DFT results

Q: What does DFT-PBEsol give for cubic InBi (indium bismuthide) (F-43m, #216)?
A: The cell volume per atom is 38 Å^3/atom.
Experiment gives InBi (P4/nmm) a volume of 29.88 Å³/atom (diffraction).

Task: estimate the DFT-r2SCAN result for cubic NaPbI₃ (Pm-3m, #221).
Answer: cell volume per atom 50 Å^3/atom